First-principles data

1. BaAlGe in P-6m2: r2SCAN lattice constant a 4.348 Å, lattice constant c 5.209 Å, density 4.613 g/cm³, mean distance to the nearest neighbour 2.879 Å [measured: a = 4.351, c = 5.14 Å (experimental lattice constant quoted from Evans et al.)]
2. fcc titanium: PBE lattice constant a 4.109 Å, density 4.585 g/cm³, mean distance to the nearest neighbour 2.905 Å [measured: Ti (fcc, Fm-3m): a = 4.02 Å (film, nanostructure, nanocrystalline, initial growth stage, ion-beam sputtered); Ti (α, hexagonal close-packed, P63/mmc): density 4.51 g/cm³ (298 K)]
3. Cr2HfGe2 in P2/c, no. 13: PBE lattice constant a 5.196 Å, lattice constant b 7.811 Å, lattice constant c 7.510 Å, β of the conventional cell 90.10 °
4. CdZn2O3 in Cmc21, -2% biaxial strain in the (001) plane: PBE lattice constant a 3.312 Å, lattice constant b 17.47 Å, lattice constant c 5.605 Å, density 5.962 g/cm³, mean distance to the nearest neighbour 2.023 Å, shortest distance from O to its first shell of neighbours 1.976 Å
5. Ge2SiC in Pmm2, no. 25, pressurized to 7.5 GPa: PBEsol lattice constant a 3.475 Å, lattice constant b 3.504 Å, lattice constant c 15.34 Å, density 4.945 g/cm³, mean distance to the nearest neighbour 2.111 Å, shortest distance from Si to its first shell of neighbours 2.261 Å
6. ordered PbS0.125Se0.875 in Amm2, no. 38, uniaxially strained by +1% along [100]: rev-vdW-DF2 lattice constant a 12.45 Å, lattice constant b 8.674 Å, lattice constant c 8.678 Å, density 7.949 g/cm³, mean distance to the nearest neighbour 3.040 Å, shortest distance from S to its first shell of neighbours 2.966 Å
7. Li2AgSn in Fm-3m: PBE lattice constant a 6.529 Å, density 5.739 g/cm³, mean distance to the nearest neighbour 2.827 Å [measured: a = 6.565 Å (diffraction)]
8. SnZnSi2O6 in C2/c, no. 15: r2SCAN lattice constant a 10.83 Å, lattice constant b 9.611 Å, lattice constant c 5.440 Å, density 4.200 g/cm³, mean distance to the nearest neighbour 1.707 Å, β of the conventional cell 110.1 °
9. Co5Pd in P-3m1, no. 164, uniaxially strained by -0.8% along [1-100]: PBEsol lattice constant a 2.516 Å, lattice constant c 24.34 Å, density 9.927 g/cm³, mean distance to the nearest neighbour 2.437 Å, shortest distance from Pd to its first shell of neighbours 2.516 Å, longest distance from Pd to its first shell of neighbours 2.852 Å
10. cuprite (dicopper oxide): PBEsol lattice constant a 4.232 Å, density 6.269 g/cm³, mean distance to the nearest neighbour 1.833 Å, shortest distance from O to its first shell of neighbours 1.833 Å, longest distance from O to its first shell of neighbours 1.833 Å [measured: a = 4.267 Å (cubic cuprite, powder X-ray diffraction), density 6 g/cm³ (cubic)]
11. GeBiSbS4 in R3m, no. 160: rVV10 lattice constant a 3.972 Å, lattice constant c 38.21 Å, density 5.074 g/cm³, mean distance to the nearest neighbour 2.720 Å
12. cubic Ba2BiTaO6 in Fm-3m, no. 225: PBEsol lattice constant a 8.589 Å, density 7.973 g/cm³, mean distance to the nearest neighbour 2.229 Å
13. ordered Sn0.3125Ge0.3125Si0.375 in Cm, no. 8, +1.5% equibiaxial strain in (001): PBEsol lattice constant a 28.40 Å, lattice constant b 4.168 Å, lattice constant c 7.136 Å, density 4.583 g/cm³, mean distance to the nearest neighbour 2.492 Å, shortest distance from Sn to its first shell of neighbours 2.570 Å
14. KBiHf2O6 in Amm2, no. 38: PBEsol lattice constant a 8.223 Å, lattice constant b 5.749 Å, lattice constant c 5.889 Å, density 8.363 g/cm³, mean distance to the nearest neighbour 2.128 Å
15. MgHgH3F in Amm2, no. 38: PBE+D3(BJ) lattice constant a 3.098 Å, lattice constant b 6.480 Å, lattice constant c 7.126 Å, density 5.732 g/cm³, mean distance to the nearest neighbour 1.889 Å
16. HfSnO4 in P21/m: PBEsol lattice constant a 5.437 Å, lattice constant b 3.445 Å, lattice constant c 7.529 Å, density 8.673 g/cm³, mean distance to the nearest neighbour 2.038 Å, β of the conventional cell 101.2 °
17. ordered PtSe1.25Te0.75 in P3m1, no. 156, uniaxially strained by +2% along [1-100]: PBE+D3(BJ) lattice constant a 3.939 Å, lattice constant c 19.39 Å, density 10.06 g/cm³, mean distance to the nearest neighbour 2.594 Å, shortest distance from Te to its first shell of neighbours 2.639 Å, longest distance from Te to its first shell of neighbours 2.685 Å
18. ScCuSTe in Pmm2, -2% uniaxial strain along [001]: r2SCAN lattice constant a 4.053 Å, lattice constant b 4.829 Å, lattice constant c 4.400 Å, density 5.170 g/cm³, mean distance to the nearest neighbour 2.460 Å, shortest distance from S to its first shell of neighbours 2.324 Å
19. ordered FeS0.5Se0.5 in P2_1/m, no. 11: PBE lattice constant a 6.043 Å, lattice constant b 3.290 Å, lattice constant c 6.570 Å, density 6.019 g/cm³, mean distance to the nearest neighbour 2.328 Å, β of the conventional cell 109.8 °
20. WMoSi2C4 in P3m1, no. 156, +0.5% equibiaxial strain in (0001): PBEsol lattice constant a 3.107 Å, lattice constant c 10.98 Å, density 6.945 g/cm³, mean distance to the nearest neighbour 1.921 Å, shortest distance from W to its first shell of neighbours 2.008 Å, longest distance from W to its first shell of neighbours 2.098 Å
21. silicon dioxide in C2, no. 5, pressurized to 10 GPa: PBE lattice constant a 6.480 Å, lattice constant b 12.34 Å, lattice constant c 4.679 Å, density 2.472 g/cm³, mean distance to the nearest neighbour 1.611 Å, shortest distance from O to its first shell of neighbours 1.589 Å [measured: SiO2 (phase not stated) at ambient pressure: density 2.65 g/cm³ (crystalline)]
22. Y2GeSiO7 in Cm, no. 8, uniaxially strained by +1.5% along [001]: r2SCAN lattice constant a 6.922 Å, lattice constant b 9.012 Å, lattice constant c 4.920 Å, density 4.321 g/cm³, mean distance to the nearest neighbour 1.782 Å, shortest distance from Ge to its first shell of neighbours 1.737 Å
23. NbRu in P4/mmm, no. 123, uniaxially strained by +0.5% along [110]: PBEsol lattice constant a 3.034 Å, lattice constant c 3.361 Å, density 10.41 g/cm³, mean distance to the nearest neighbour 2.719 Å, shortest distance from Ru to its first shell of neighbours 2.719 Å, longest distance from Ru to its first shell of neighbours 3.361 Å [measured: unstrained NbRu (β' martensite, tetragonal, P4/mmm): a = 3.106 Å (intermediate-temperature phase)]
24. A15 Mo3Pt in Pm-3n: PBEsol lattice constant a 4.958 Å, density 13.16 g/cm³, mean distance to the nearest neighbour 2.552 Å, shortest distance from Mo to its first shell of neighbours 2.479 Å, longest distance from Mo to its first shell of neighbours 3.036 Å [measured: a = 4.987 Å (diffraction)]
25. AgIn2Sn2 in I4mm, -2.25% biaxial strain in the (001) plane: PBEsol lattice constant a 3.177 Å, lattice constant c 23.59 Å, density 8.021 g/cm³, mean distance to the nearest neighbour 3.077 Å, shortest distance from Sn to its first shell of neighbours 3.029 Å, longest distance from Sn to its first shell of neighbours 3.480 Å
26. TiWO5 in I4mm, at 20 GPa: PBEsol lattice constant a 5.115 Å, lattice constant c 7.565 Å, density 5.231 g/cm³, mean distance to the nearest neighbour 1.789 Å, mean distance from the Ti site to its 5 nearest neighbours 1.821 Å
27. Mo4S4SeTe3 in P3m1: PBE+D3(BJ) lattice constant a 3.285 Å, lattice constant c 25.51 Å, density 6.785 g/cm³, mean distance to the nearest neighbour 2.520 Å, shortest distance from Se to its first shell of neighbours 2.536 Å, longest distance from Se to its first shell of neighbours 2.536 Å
28. zirconium thallium carbide in P6_3/mmc, no. 194: PBEsol lattice constant a 3.340 Å, lattice constant c 14.87 Å, density 9.221 g/cm³, mean distance to the nearest neighbour 2.500 Å, shortest distance from C to its first shell of neighbours 2.283 Å, longest distance from C to its first shell of neighbours 2.283 Å [measured: a = 3.36, c = 14.79 Å (Cr2AlC type (H-phase)), density 9.17 g/cm³ (M2AX (211 MAX phase), theoretical density from lattice parameters)]
29. theta-aluminium oxide, uniaxially strained by +2.4% along [001]: PBEsol lattice constant a 11.65 Å, lattice constant b 2.921 Å, lattice constant c 5.772 Å, density 3.567 g/cm³, mean distance to the nearest neighbour 1.796 Å, shortest distance from Al to its first shell of neighbours 1.763 Å [measured: Al2O3 (C2/m): a = 11.86, c = 5.63 Å (powder, X-ray diffraction, on the paper's own axes); unstrained Al2O3 (θ, monoclinic, C2/m): density 3.56 g/cm³]
30. ordered HgSe0.5Te0.5 in P3m1, no. 156, uniaxially strained by +3% along [11-20]: PBEsol lattice constant a 4.449 Å, lattice constant c 7.276 Å, density 7.913 g/cm³, mean distance to the nearest neighbour 2.697 Å, shortest distance from Hg to its first shell of neighbours 2.659 Å, longest distance from Hg to its first shell of neighbours 2.825 Å
31. Cs2LiScCl6 in Fm-3m, no. 225, pressurized to 4 GPa: PBEsol lattice constant a 9.763 Å, density 3.786 g/cm³, mean distance to the nearest neighbour 2.640 Å, mean distance from the Sc site to its 6 nearest neighbours 2.435 Å
32. indium sesquioxide in C2/m, no. 12, uniaxially strained by +0.5% along [001]: PBEsol lattice constant a 12.09 Å, lattice constant b 3.309 Å, lattice constant c 6.898 Å, density 6.962 g/cm³, mean distance to the nearest neighbour 2.092 Å, shortest distance from In to its first shell of neighbours 2.061 Å [measured: unstrained In2O3 (cubic, Ia-3): density 7.18 g/cm³ (298 K)]